Computed values

* TaIrPtZn (space group I-4m2): HSE volume 14.9 Å³ per atom
* TaPd2In (space group P4/mmm): OFR2 volume 16.5 Å³ per atom
* HgZn3STe3 (space group R3m): r²SCAN+rVV10 volume 27.4 Å³ per atom
* Rb2ZnGeTe4 (space group I-42m): PBE0 volume 35.0 Å³ per atom
* ScInSSe (space group R3m): MACE-MPA-0 (machine-learned potential) volume 24.6 Å³ per atom
* HfMo5 (space group P4/mmm): TPSS volume 16.4 Å³ per atom
* Cd4SSeTe2 (space group R3m), -1% biaxial strain in the (0001) plane: PET-MAD-S 1.6 (machine-learned potential) volume 30.6 Å³ per atom
* SrO2 (space group C2/c), at 10 GPa: PET-OMAD-S (machine-learned potential) volume 12.4 Å³ per atom [observed: SrO2 (I4/mmm) at ambient pressure: volume = 13.76 Å³/atom (diffraction)]
* ordered Ga0.5Al0.5N (space group P-4m2), at 10 GPa: SG4 volume 10.4 Å³ per atom
* Sc5Nb2O12 (space group C2/m), biaxially strained by -0.5% in the (100) plane: GGA-PBEsol volume 11.3 Å³ per atom
* CaNi3Al2 (space group P6/mmm), at 2 GPa: DFT-LDA volume 14.0 Å³ per atom
* Pt3Cu (space group P4/mmm): OFR2 volume 14.2 Å³ per atom